DFT results

We ran r2SCAN on GaZn₂Ir₄Hf (P4/mmm) and found that its average volume per atom is 14.5 Å³/atom. We ran r2SCAN+rVV10 on CH₉Cl₂N₅ (P2₁/c) and found that its average volume per atom is 9.7 Å³/atom. When it is measured, the volume is 9.72 Å³/atom (293 K, diffraction). When Np₃ZnK₂O₁₂ (C2/m) is calculated with r2SCAN, the average volume per atom is 17.5 Å³/atom. We ran r2SCAN on Rh₈LaSr₃ (R3m) and found that its average volume per atom is 18.9 Å³/atom. We ran r2SCAN+rVV10 on YOBr (R-3m) and found that its average volume per atom is 20.8 Å³/atom. We ran r2SCAN on LiZnPO4·H2O (Pca21) and found that its average volume per atom is 10.3 Å³/atom. In experiments on LiZnPO4·H2O (Pca21), the volume is 10.40 Å³/atom (293 K, diffraction). When In₃La₉N₂ (P-3m1) is calculated with r2SCAN, the average volume per atom is 29.0 Å³/atom. When C₂₈H₂₀CoN₈O₁₂ (C2) is calculated with r2SCAN+rVV10, the average volume per atom is 10.2 Å³/atom. We ran r2SCAN+rVV10 on SnCa₄Se₅ (C2/m) and found that its average volume per atom is 26.2 Å³/atom. We ran r2SCAN on TiTa2W8 (C2/m) and found that its average volume per atom is 16.2 Å³/atom. We ran r2SCAN+U on La2MnCrO6 (P21/c) and found that its average volume per atom is 12.0 Å³/atom. When Au₂KCs₃Sb₂ (Pm) is calculated with r2SCAN+rVV10, the average volume per atom is 39.0 Å³/atom. When NiTbGe₂ (Cmcm) is calculated with r2SCAN, the average volume per atom is 17.6 Å³/atom. Measurements on it find a volume of 17.06 Å³/atom (diffraction). When Ca2CoNbO6 (P21/c) is calculated with r2SCAN+U, the average volume per atom is 11.0 Å³/atom. We ran r2SCAN+rVV10 on EuCsSiS₄ (P2₁2₁2₁) and found that its average volume per atom is 27.4 Å³/atom. Experiment gives it a volume of 27.14 Å³/atom (diffraction). We ran r2SCAN on TcSrPH (P4/nmm) and found that its average volume per atom is 17.4 Å³/atom. We ran r2SCAN on CaMgPdAg (F-43m) and found that its average volume per atom is 20.1 Å³/atom. When Zn₄TiZr (Pmmm) is calculated with r2SCAN, the average volume per atom is 16.0 Å³/atom. We ran r2SCAN on Sc3Ni6Ge2 (Im-3m) and found that its average volume per atom is 14.0 Å³/atom. We ran r2SCAN+rVV10 on TlKCs₂Br₆ (Fm-3m) and found that its average volume per atom is 38.5 Å³/atom. When NaPbYBr6 (P-31c) is calculated with r2SCAN+rVV10, the average volume per atom is 32.7 Å³/atom. We ran r2SCAN+rVV10 on CuLaCaTe₃ (Cmcm) and found that its average volume per atom is 30.2 Å³/atom. We ran r2SCAN on CdSrOSe (P6₃mc) and found that its average volume per atom is 23.1 Å³/atom. When UK₂BrCl₆ (P1) is calculated with r2SCAN+U, the average volume per atom is 36.3 Å³/atom.